Simulation summary

Ba3Y2Cu2PtO10 (C2/m), temperature: 300, grain: 50 | r2SCAN+U (remark: without scattering by spins) | lattice thermal conductivity in its best direction at 300 K by the Boltzmann equation in r2SCAN+U: 4.09 W/(m K) | mean lattice thermal conductivity with one isotope of each element at 300 K by the Boltzmann equation in r2SCAN+U: 3.60 W/(m K) | lattice thermal conductivity along a at 300 K by the Boltzmann equation in r2SCAN+U: 3.36 W/(m K) | lattice thermal conductivity along b at 300 K by the Boltzmann equation in r2SCAN+U: 3.88 W/(m K) | lattice thermal conductivity along c at 300 K by the Boltzmann equation in r2SCAN+U: 3.84 W/(m K)
monoclinic Cu$_{2}$Mg(PO$_{4}$)$_{2}$ (No. 14), temperature: 300 | r2SCAN+U (remark: without scattering by spins) | lattice thermal conductivity in its best direction at 300 K by the Boltzmann equation in r2SCAN+U: 2.69 W/(m K) | mean lattice thermal conductivity with one isotope of each element at 300 K by the Boltzmann equation in r2SCAN+U: 2.31 W/(m K) | lattice thermal conductivity along a at 300 K by the Boltzmann equation in r2SCAN+U: 1.98 W/(m K) | lattice thermal conductivity along b at 300 K by the Boltzmann equation in r2SCAN+U: 2.26 W/(m K) | lattice thermal conductivity along c at 300 K by the Boltzmann equation in r2SCAN+U: 2.68 W/(m K)
rhombohedral ZrGeO$_{3}$ (No. 148) | r2SCAN+U+rVV10 | lattice thermal conductivity in its best direction at 300 K by the Boltzmann equation in r2SCAN+U: 8.38 W/(m K)
rhombohedral MgNiF$_{6}$ (No. 148), temperature: 300, grain: 20 | r2SCAN+U+rVV10 | lattice thermal conductivity in its best direction at 300 K by the Boltzmann equation in r2SCAN+U: 13.92 W/(m K) | mean lattice thermal conductivity with one isotope of each element at 300 K by the Boltzmann equation in r2SCAN+U: 11.47 W/(m K) | share of the heat-carrying phonons' scattering that is by four-phonon collisions at 300 K by the Boltzmann equation in r2SCAN+U: 8.6 % | free path beyond which half of the heat is carried at 300 K by the Boltzmann equation in r2SCAN+U: 38.4 nm | lattice thermal conductivity along a at 300 K by the Boltzmann equation in r2SCAN+U: 10.13 W/(m K) | lattice thermal conductivity along b at 300 K by the Boltzmann equation in r2SCAN+U: 10.13 W/(m K)
monoclinic Ca$_{2}$TaMoO$_{6}$ (No. 14), temperature: 300 | r2SCAN+U (remark: without scattering by spins) | lattice thermal conductivity in its best direction at 300 K by the Boltzmann equation in r2SCAN+U: 6.56 W/(m K) | mean lattice thermal conductivity with one isotope of each element at 300 K by the Boltzmann equation in r2SCAN+U: 6.34 W/(m K) | lattice thermal conductivity along a at 300 K by the Boltzmann equation in r2SCAN+U: 6.27 W/(m K) | lattice thermal conductivity along b at 300 K by the Boltzmann equation in r2SCAN+U: 6.12 W/(m K) | lattice thermal conductivity along c at 300 K by the Boltzmann equation in r2SCAN+U: 6.56 W/(m K)
Ni2GeO4 (Fd-3m), temperature: 300, grain: 1 | r2SCAN+U (remark: without scattering by spins) | lattice thermal conductivity in its best direction at 300 K by the Boltzmann equation in r2SCAN+U: 37.10 W/(m K) | mean lattice thermal conductivity with one isotope of each element at 300 K by the Boltzmann equation in r2SCAN+U: 38.36 W/(m K) | lattice thermal conductivity along a at 300 K by the Boltzmann equation in r2SCAN+U: 37.10 W/(m K) | lattice thermal conductivity along b at 300 K by the Boltzmann equation in r2SCAN+U: 37.10 W/(m K) | lattice thermal conductivity along c at 300 K by the Boltzmann equation in r2SCAN+U: 37.10 W/(m K)
triclinic MgVO$_{3}$ (No. 2), temperature: 300, grain: 50 | r2SCAN+U (remark: without scattering by spins) | lattice thermal conductivity in its best direction at 300 K by the Boltzmann equation in r2SCAN+U: 12.77 W/(m K) | mean lattice thermal conductivity with one isotope of each element at 300 K by the Boltzmann equation in r2SCAN+U: 11.47 W/(m K) | lattice thermal conductivity along a at 300 K by the Boltzmann equation in r2SCAN+U: 10.75 W/(m K) | lattice thermal conductivity along b at 300 K by the Boltzmann equation in r2SCAN+U: 11.17 W/(m K) | lattice thermal conductivity along c at 300 K by the Boltzmann equation in r2SCAN+U: 11.10 W/(m K)
orthorhombic MnVO$_{4}$ (No. 63), temperature: 300 | r2SCAN+U (remark: without scattering by spins) | lattice thermal conductivity in its best direction at 300 K by the Boltzmann equation in r2SCAN+U: 7.57 W/(m K) | mean lattice thermal conductivity with one isotope of each element at 300 K by the Boltzmann equation in r2SCAN+U: 6.90 W/(m K) | lattice thermal conductivity along a at 300 K by the Boltzmann equation in r2SCAN+U: 7.57 W/(m K) | lattice thermal conductivity along b at 300 K by the Boltzmann equation in r2SCAN+U: 5.54 W/(m K) | lattice thermal conductivity along c at 300 K by the Boltzmann equation in r2SCAN+U: 7.56 W/(m K)
TlMn2Cl6 (P-31m), temperature: 300 | r2SCAN+U+rVV10 (remark: without scattering by spins) | lattice thermal conductivity in its best direction at 300 K by the Boltzmann equation in r2SCAN+U: 0.66 W/(m K) | mean lattice thermal conductivity with one isotope of each element at 300 K by the Boltzmann equation in r2SCAN+U: 0.54 W/(m K) | lattice thermal conductivity along a at 300 K by the Boltzmann equation in r2SCAN+U: 0.66 W/(m K) | lattice thermal conductivity along b at 300 K by the Boltzmann equation in r2SCAN+U: 0.66 W/(m K) | lattice thermal conductivity along c at 300 K by the Boltzmann equation in r2SCAN+U: 0.31 W/(m K)
monoclinic Ti$_{2}$VO$_{4}$ (No. 12), temperature: 300 | r2SCAN+U (remark: without scattering by spins) | lattice thermal conductivity in its best direction at 300 K by the Boltzmann equation in r2SCAN+U: 22.12 W/(m K) | mean lattice thermal conductivity with one isotope of each element at 300 K by the Boltzmann equation in r2SCAN+U: 19.21 W/(m K) | lattice thermal conductivity along a at 300 K by the Boltzmann equation in r2SCAN+U: 13.92 W/(m K) | lattice thermal conductivity along b at 300 K by the Boltzmann equation in r2SCAN+U: 20.90 W/(m K) | lattice thermal conductivity along c at 300 K by the Boltzmann equation in r2SCAN+U: 21.70 W/(m K)
tetragonal magnesium orthotitanate (No. 91), temperature: 300 | r2SCAN+U | lattice thermal conductivity in its best direction at 300 K by the Boltzmann equation in r2SCAN+U: 14.58 W/(m K) | mean lattice thermal conductivity with one isotope of each element at 300 K by the Boltzmann equation in r2SCAN+U: 14.28 W/(m K) | share of the heat-carrying phonons' scattering that is by four-phonon collisions at 300 K by the Boltzmann equation in r2SCAN+U: 3.0 % | free path beyond which half of the heat is carried at 300 K by the Boltzmann equation in r2SCAN+U: 103.5 nm | lattice thermal conductivity along a at 300 K by the Boltzmann equation in r2SCAN+U: 13.96 W/(m K) | lattice thermal conductivity along b at 300 K by the Boltzmann equation in r2SCAN+U: 13.96 W/(m K)
inverse spinel nickel ferrite (No. 91), temperature: 300 | r2SCAN+U (remark: without scattering by spins) | lattice thermal conductivity in its best direction at 300 K by the Boltzmann equation in r2SCAN+U: 27.29 W/(m K) | mean lattice thermal conductivity with one isotope of each element at 300 K by the Boltzmann equation in r2SCAN+U: 27.09 W/(m K) | lattice thermal conductivity along a at 300 K by the Boltzmann equation in r2SCAN+U: 26.64 W/(m K) | lattice thermal conductivity along b at 300 K by the Boltzmann equation in r2SCAN+U: 26.64 W/(m K) | lattice thermal conductivity along c at 300 K by the Boltzmann equation in r2SCAN+U: 27.29 W/(m K); vs experiment: NiFe2O4 (Fd-3m): thermal conductivity 12.3 W/(m K) (polycrystal, 93.3% dense, 300 K, laser flash diffusivity); NiFe2O4 (inverse spinel, Fd-3m): thermal conductivity 3.8 W/(m K) (298 K, approximate value)
double perovskite Ba$_{2}$NiMoO$_{6}$, temperature: 300 | r2SCAN+U (remark: without scattering by spins) | lattice thermal conductivity in its best direction at 300 K by the Boltzmann equation in r2SCAN+U: 6.60 W/(m K) | mean lattice thermal conductivity with one isotope of each element at 300 K by the Boltzmann equation in r2SCAN+U: 6.71 W/(m K) | lattice thermal conductivity along a at 300 K by the Boltzmann equation in r2SCAN+U: 6.60 W/(m K) | lattice thermal conductivity along b at 300 K by the Boltzmann equation in r2SCAN+U: 6.60 W/(m K) | lattice thermal conductivity along c at 300 K by the Boltzmann equation in r2SCAN+U: 6.60 W/(m K)
orthorhombic LaMoO$_{3}$ (No. 62), temperature: 300 | r2SCAN+U (remark: without scattering by spins) | lattice thermal conductivity in its best direction at 300 K by the Boltzmann equation in r2SCAN+U: 5.37 W/(m K) | mean lattice thermal conductivity with one isotope of each element at 300 K by the Boltzmann equation in r2SCAN+U: 5.26 W/(m K) | lattice thermal conductivity along a at 300 K by the Boltzmann equation in r2SCAN+U: 5.28 W/(m K) | lattice thermal conductivity along b at 300 K by the Boltzmann equation in r2SCAN+U: 4.98 W/(m K) | lattice thermal conductivity along c at 300 K by the Boltzmann equation in r2SCAN+U: 5.37 W/(m K)
CaFe3O5 (Cmcm), temperature: 300 | r2SCAN+U (remark: without scattering by spins) | lattice thermal conductivity in its best direction at 300 K by the Boltzmann equation in r2SCAN+U: 7.49 W/(m K) | mean lattice thermal conductivity with one isotope of each element at 300 K by the Boltzmann equation in r2SCAN+U: 5.84 W/(m K) | lattice thermal conductivity along a at 300 K by the Boltzmann equation in r2SCAN+U: 7.49 W/(m K) | lattice thermal conductivity along b at 300 K by the Boltzmann equation in r2SCAN+U: 5.37 W/(m K) | lattice thermal conductivity along c at 300 K by the Boltzmann equation in r2SCAN+U: 4.61 W/(m K)
monoclinic Sc$_{2}$VO$_{4}$ (No. 12), temperature: 300 | r2SCAN+U (remark: without scattering by spins) | lattice thermal conductivity in its best direction at 300 K by the Boltzmann equation in r2SCAN+U: 20.34 W/(m K) | mean lattice thermal conductivity with one isotope of each element at 300 K by the Boltzmann equation in r2SCAN+U: 16.86 W/(m K) | lattice thermal conductivity along a at 300 K by the Boltzmann equation in r2SCAN+U: 13.11 W/(m K) | lattice thermal conductivity along b at 300 K by the Boltzmann equation in r2SCAN+U: 20.34 W/(m K) | lattice thermal conductivity along c at 300 K by the Boltzmann equation in r2SCAN+U: 17.10 W/(m K)